Simulation summary

[PBE] B2NAs (R3m): electronic DOS in a window of about ±0.2 eV centered on the Fermi energy = 0.032 states/eV per atom
[PBE] CuSiN2 (I-42d), at 2.5 gigapascals (remark: doubtful): electronic DOS in a window of about ±0.2 eV centered on the Fermi energy = 0.437 states/eV per atom, degree of spin polarisation around E_F = -32.54 %
[SCAN] PtCoB2 (P2_1/m): electronic DOS in a window of about ±0.2 eV centered on the Fermi energy = 0.489 states/eV per atom
[SCAN] InSb (P4/mmm), P4/mmm starting geometry: electronic DOS in a window of about ±0.2 eV centered on the Fermi energy = 0.520 states/eV per atom, average Fermi velocity = 9.919 10⁵ m/s
[PBEsol] Ba2CoMoO6 (Fm-3m), at 4.5 GPa: electronic DOS in a window of about ±0.2 eV centered on the Fermi energy = 0.440 states/eV per atom, degree of spin polarisation around E_F = -99.82 %, maximum atom-resolved spin moment = 2.631 μ_B; vs experiment: Ba2CoMoO6 (Fm-3m) at ambient pressure: ordered moment = 2 μB (for Co, 4 K, neutron diffraction)
[r²SCAN+rVV10] Pd3Au3Sn2 (Amm2): electronic DOS in a window of about ±0.2 eV centered on the Fermi energy = 0.418 states/eV per atom
[PBE] fcc Ti: electronic DOS in a window of about ±0.2 eV centered on the Fermi energy = 1.629 states/eV per atom, average Fermi velocity = 3.583 10⁵ m/s
[LDA] A15 Mo3Si (Pm-3n) (remark: doubtful): electronic DOS in a window of about ±0.2 eV centered on the Fermi energy = 0.486 states/eV per atom
[LDA] WReSTe3 (P3m1): electronic DOS in a window of about ±0.2 eV centered on the Fermi energy = 0.487 states/eV per atom
[PBEsol] TaNb4N5 (R-3m), at 4 gigapascals: electronic DOS in a window of about ±0.2 eV centered on the Fermi energy = 0.449 states/eV per atom
[r²SCAN+rVV10] AuO2 (Cmcm), +1.5% equibiaxial strain in (001): electronic DOS in a window of about ±0.2 eV centered on the Fermi energy = 0.738 states/eV per atom
[PBEsol] In2PSb (P3m1): electronic DOS in a window of about ±0.2 eV centered on the Fermi energy = 0.058 states/eV per atom
[rev-vdW-DF2] PdPt3GeSi3 (Pm): electronic DOS in a window of about ±0.2 eV centered on the Fermi energy = 0.260 states/eV per atom
[LDA] SnTiSe4 (P-3m1), on the lattice of SnGeSe4: electronic DOS in a window of about ±0.2 eV centered on the Fermi energy = 0.183 states/eV per atom
[PBE] Ga2SeTe2 (R-3m): electronic DOS in a window of about ±0.2 eV centered on the Fermi energy = 0.388 states/eV per atom
[r2SCAN] In2BSb3 (P-3m1): electronic DOS in a window of about ±0.2 eV centered on the Fermi energy = 0.413 states/eV per atom
[LDA (VWN)] In5Ga3 (Pmmm): electronic DOS in a window of about ±0.2 eV centered on the Fermi energy = 0.427 states/eV per atom
[r2SCAN] Ta2WMo2 (C2/m), +1.5% equibiaxial strain in (001): electronic DOS in a window of about ±0.2 eV centered on the Fermi energy = 0.478 states/eV per atom
[LDA] ZnNiSb2 (P-3m1): electronic DOS in a window of about ±0.2 eV centered on the Fermi energy = 0.412 states/eV per atom, average Fermi velocity = 5.856 10⁵ m/s
[PBEsol] Fe7Ru (Im-3m): electronic DOS in a window of about ±0.2 eV centered on the Fermi energy = 1.067 states/eV per atom, degree of spin polarisation around E_F = 42.52 %, maximum atom-resolved spin moment = 2.279 μ_B
[GFN1-xTB (tight binding)] Si4C (C2/m): electronic DOS in a window of about ±0.2 eV centered on the Fermi energy = 0.222 states/eV per atom
[PBE] PtNiGeSi (Pm), at 10 gigapascals: electronic DOS in a window of about ±0.2 eV centered on the Fermi energy = 0.338 states/eV per atom
[optB88-vdW] NbMoSe4 (P-6m2): electronic DOS in a window of about ±0.2 eV centered on the Fermi energy = 0.484 states/eV per atom
[TPSS] PdPtSi2 (P2_1/m): electronic DOS in a window of about ±0.2 eV centered on the Fermi energy = 0.265 states/eV per atom
[optB88-vdW] Pt2SSeTe2 (Pm), +2% biaxial strain in the (001) plane, other dimensions held: electronic DOS in a window of about ±0.2 eV centered on the Fermi energy = 0.283 states/eV per atom, ΔE vs. the undeformed cell = 7.240 meV atom⁻¹, mean biaxial stress (tension positive) = 2.344 GPa
[PBE] Y2BiO2 (I4/mmm), +1.5% equibiaxial strain in (001) (remark: doubtful): electronic DOS in a window of about ±0.2 eV centered on the Fermi energy = 0.127 states/eV per atom
[PBE] HfZr2N3 (Immm): electronic DOS in a window of about ±0.2 eV centered on the Fermi energy = 0.318 states/eV per atom
[r2SCAN] HfTiB4 (P6/mmm), +3.6% uniaxial strain parallel to [0001]: electronic DOS in a window of about ±0.2 eV centered on the Fermi energy = 0.112 states/eV per atom, ΔE vs. the undeformed cell = 14.63 meV atom⁻¹, σ (uniaxial, tension positive) = 14.24 GPa
[PBEsol] AuZn3 (Pm-3m): electronic DOS in a window of about ±0.2 eV centered on the Fermi energy = 0.242 states/eV per atom, average Fermi velocity = 13.37 10⁵ m/s, G_H = 24.74 GPa, polycrystalline Young's modulus (Hill) = 69.36 GPa, elastic constant C11 = 149.4 GPa, elastic constant C12 = 102.0 GPa
[r2SCAN] ZrCuSiAs (P4/nmm), +2% equibiaxial strain in (001): electronic DOS in a window of about ±0.2 eV centered on the Fermi energy = 0.153 states/eV per atom, ΔE vs. the undeformed cell = 9.650 meV atom⁻¹, mean biaxial stress (tension positive) = 4.738 GPa
[PBE] CdVO2Se (P4/mmm): electronic DOS in a window of about ±0.2 eV centered on the Fermi energy = 0.339 states/eV per atom, degree of spin polarisation around E_F = 68.33 %, maximum atom-resolved spin moment = 0.830 μ_B
[LDA] HfTaB2 (P4/mmm): electronic DOS in a window of about ±0.2 eV centered on the Fermi energy = 0.308 states/eV per atom, average Fermi velocity = 7.828 10⁵ m/s